Computed values

[rev-vdW-DF2] WReS₄ (P6̄m2): mean atomic volume = 17.8 Å³ per atom
[LDA+U] colquiriite LiCAF: mean atomic volume = 11.0 Å³ per atom; vs observed: volume 11.63 Å³/atom (diffraction)
[DFT (LDA)] HfTi₂SiO₈ (Pm), +1.5% uniaxial strain along [010]: mean atomic volume = 10.1 Å³ per atom
[PET-OMAD-S (machine-learned potential)] Cd2Zn3Se2Te3 (R3m): mean atomic volume = 28.1 Å³ per atom
[revTPSS] hcp Mg (P63/mmc), at 3 GPa: mean atomic volume = 21.1 Å³ per atom; vs observed: Mg (P63/mmc) at ambient pressure: volume 23.24 Å³/atom (diffraction)
[PBEsol+U] magnesium zirconate (P4mm): mean atomic volume = 13.9 Å³ per atom
[DFT-PBE] ZrTi3TaN5 (I4mm): mean atomic volume = 10.4 Å³ per atom
[GFN1-xTB (tight binding)] Si₂CGe (P3m1): mean atomic volume = 16.5 Å³ per atom
[PET-MAD-S 1.6 (machine-learned potential)] ordered PtGe₀.₅Si₀.₅ (Pm), at 4 GPa: mean atomic volume = 15.4 Å³ per atom
[DFT-PBE] AuNiSe₂ (Amm2), at 3 GPa: mean atomic volume = 21.0 Å³ per atom
[DFT-PBE] antifluorite sodium sulfide, -0.5% biaxial strain in the (001) plane: mean atomic volume = 23.3 Å³ per atom; vs observed: unstrained Na2S (Fm-3m): volume 23.39 Å³/atom (diffraction)
[DFT-PBEsol] Co₂Ni₃Cu₂ (Cm), -1.6% uniaxial strain along [001]: mean atomic volume = 10.6 Å³ per atom
[DFT-PBEsol] rhodium (Fm3̄m), at 2.5 GPa: mean atomic volume = 13.4 Å³ per atom; vs observed: Rh (Fm-3m) at ambient pressure: volume 13.75 Å³/atom (diffraction)
[PET-MAD-S 1.6 (machine-learned potential)] AgCu₂Sn (R3̄m): mean atomic volume = 15.8 Å³ per atom
[PET-OMAD-S (machine-learned potential)] TaVO₅ (P2₁/m): mean atomic volume = 12.8 Å³ per atom; vs observed: TaVO5 (Pnma): volume 16.19 Å³/atom (diffraction)
[PET-OMat-S (machine-learned potential)] RbCuVN₂ (P4̄m2): mean atomic volume = 16.4 Å³ per atom
[MACE-MPA-0 (machine-learned potential)] monoclinic Li2ZrO3 (C2/c): mean atomic volume = 10.5 Å³ per atom
[EAM (force field)] Co2NiAg (Pmm2): mean atomic volume = 12.8 Å³ per atom
[PBE+D3(BJ)] ordered In₀.₅Al₀.₅N (P3m1): mean atomic volume = 13.0 Å³ per atom
[DFT-PBEsol] InSc₂N₃ (Immm): mean atomic volume = 11.7 Å³ per atom
[DFT-PBEsol] Mn₂NiPdSb₂ (R3m): mean atomic volume = 17.8 Å³ per atom
[MACE-MPA-0+D3(BJ) (machine-learned potential)] AgH4SbO4 (P2/m): mean atomic volume = 10.6 Å³ per atom
[PET-OMat-S (machine-learned potential)] dicesium trisulfide (Cmc2₁): mean atomic volume = 37.0 Å³ per atom; vs observed: volume 34.21 Å³/atom (diffraction)
[PET-OMat-S (machine-learned potential)] IrNi₃GeSi₃ (Pm): mean atomic volume = 13.2 Å³ per atom
[DFT (LDA)] AlSn (P6̄m2): mean atomic volume = 23.8 Å³ per atom
[PET-OMat-S (machine-learned potential)] Zr₂CH (R3̄m): mean atomic volume = 12.9 Å³ per atom
[DFT (LDA)] ordered Mg₀.₅Hg₀.₅Se (P4/mmm), at 1.5 GPa: mean atomic volume = 20.8 Å³ per atom
[DFT (LDA)] In₂TeP (Imma), at 4 GPa: mean atomic volume = 23.4 Å³ per atom
[DFT (r2SCAN)] β-ZnPd (P4/mmm): mean atomic volume = 14.0 Å³ per atom; vs observed: volume 14.06 Å³/atom (diffraction)
[Tersoff (force field)] low quartz (silica), -1.5% biaxial strain in the (0001) plane: mean atomic volume = 13.5 Å³ per atom; vs observed: unstrained SiO2 (P3221): volume 12.56 Å³/atom (diffraction)
[DFT-PBE] Al₂Ir (P4/mmm): mean atomic volume = 17.3 Å³ per atom
[LAK] rock salt vanadium monohydride: mean atomic volume = 7.8 Å³ per atom